First-principles data

Q: What does AK13 give for wolframite-type scandium tantalate in #13 (-3% uniaxial strain along [010])?
A: The mean high-frequency relative permittivity is 4.661 and the long-wavelength index of refraction (isotropic average) is 2.159.

Task: estimate the DFT (LDA) result for Mg₄CsPAs₂ in #123 (+1% biaxial strain in the (100) plane) (remark: without LO-TO splitting).
Answer: maximum zone-center phonon frequency (no LO-TO splitting) 321 cm-1

Task: estimate the DFT-r2SCAN result for Al₂Ga₄P₅Sb in #156.
Answer: lowest optical-branch frequency at the BZ center (negative for an imaginary mode) 43.11 cm-1

Task: estimate the SevenNet-0 (machine-learned potential) result for calcium indium iron fluoride (CaInFeF₆) in #156.
Answer: elastic stiffness coefficient c11 50.15 GPa, elastic stiffness coefficient c12 22.47 GPa, elastic stiffness coefficient c13 11.68 GPa, elastic stiffness coefficient c33 22.32 GPa and elastic stiffness coefficient c44 -1399 GPa

In the lab, PtFe3 (Pm-3m) shows a saturation moment per atom of 2.15 μB.
Q: What does DFT-HSE06 give for L12-ordered PtFe₃?
A: The magnetization M is 2.5 μB per atom.

Task: estimate the DD-PBE0 result for GaGeO₃ in #162 (-3.6% uniaxial strain along [11-20], other dimensions held).
Answer: computed direct gap Eg,dir 5.495 eV

Q: What does DFT-PBEsol give for cobalt rhodium silicide (Co₃RhSi₈) in #221?
A: The bulk modulus B0 is 193 GPa.

Q: What does DFT-r2SCAN give for LaAuS3 in P21/m?
A: The total (electronic + ionic) dielectric constant is 13.

Q: What does N12 give for Na₆OTe₂ in #225?
A: The electron band mass is 0.11 m₀.

Q: What does DFT-r2SCAN give for Fe3GaSb2 in P6/mmm?
A: The cell volume per atom is 18 Å^3/atom.

Task: estimate the DFT-PBEsol result for CaY4Se7 in Cm.
Answer: ρ 5.183 g/cm^3, average nearest-neighbour interatomic distance 2.807 Å, a-axis length 13.20 Å, b-axis lattice constant 3.946 Å, c-axis length 12.10 Å and β (conventional cell) 105.3 deg

Q: What does DFT-HSE06 give for intermetallic YbHgSn in #186 (remark: doubtful)?
A: The DOS near EF (about ±0.2 eV) is 0.112 states/eV per atom.

Q: What does DFT-PBEsol give for HfNbV4 in F-43m?
A: The DOS near EF (about ±0.2 eV) is 1.773 states/eV per atom.

Task: estimate the r²SCAN+D3(BJ) result for 2H-tantalum diselenide in #194 (+1.6% uniaxial strain along [1-100]).
Answer: lowest optical-branch frequency at the BZ center (negative for an imaginary mode) 16.78 cm-1

Q: What does DFT-PBEsol give for molybdenum manganese silicide (Mo₂Mn₃Si) in #166?
A: The DOS near EF (about ±0.2 eV) is 1.170 states/eV per atom, the spin polarization near the Fermi level is 27.61 %, the Hill-averaged shear modulus GH is 122.6 GPa, the E_Hill is 318.5 GPa, the elastic stiffness coefficient c11 is 419.2 GPa and the elastic stiffness coefficient c12 is 216.9 GPa.

Q: What does DFT-HSE06 give for intermetallic Ti₄MoCu₃ in #123?
A: The magnetization M is 0.4 μB per atom.